Simulation summary

| Compound | Space group | Theory | Cell volume per atom [Å³/atom] | experiment |
|---|---|---|---|---|
| bixbyite-type Ti<sub>2</sub>O<sub>3</sub> | - | HSE | 11 | Ti2O3 (R-3c): volume 10.53 Å³/atom (diffraction) |
| PtReTi<sub>3</sub> | I4mm, no. 107 | GGA-PBEsol | 15 | - |
| Ga<sub>2</sub>NiSb<sub>3</sub> | Pm, no. 6 | r2SCAN+rVV10 | 24 | - |
| VNiF<sub>4</sub> | P2<sub>1</sub>/c, no. 14 | r2SCAN+U | 12 | - |
| CoMn<sub>3</sub>Hf<sub>2</sub> | P6<sub>3</sub>/mmc, no. 194 | r²SCAN | 15 | - |
| ThB<sub>2</sub> | P6/mmm, no. 191 | r²SCAN | 14 | - |
| Au<sub>2</sub>O in the cuprite structure | - | r²SCAN | 18 | - |
| BiGeNbSe<sub>6</sub> | P1, no. 1 | r2SCAN+rVV10 | 28 | - |
| Zr<sub>2</sub>As<sub>2</sub>Te | P2<sub>1</sub>/m, no. 11 | r2SCAN+rVV10 | 23 | - |
| V<sub>2</sub>Ti<sub>2</sub>NiN<sub>3</sub> | P-3m1, no. 164 | r²SCAN | 10 | - |
| HfK<sub>5</sub>O<sub>3</sub>N | Pbca, no. 61 | r²SCAN | 21 | - |
| AuV<sub>2</sub>Ge | P-1, no. 2 | r²SCAN | 15 | - |
| Ti<sub>3</sub>C | P4<sub>2</sub>/mnm, no. 136 | r²SCAN | 15 | - |
| TiFeIr2 | Fm-3m | r²SCAN | 14 | - |
| AlGe<sub>2</sub>N<sub>3</sub> | Pca2<sub>1</sub>, no. 29 | r²SCAN | 13 | - |
| KCs<sub>4</sub>S<sub>5</sub> | Cm, no. 8 | r²SCAN | 42 | - |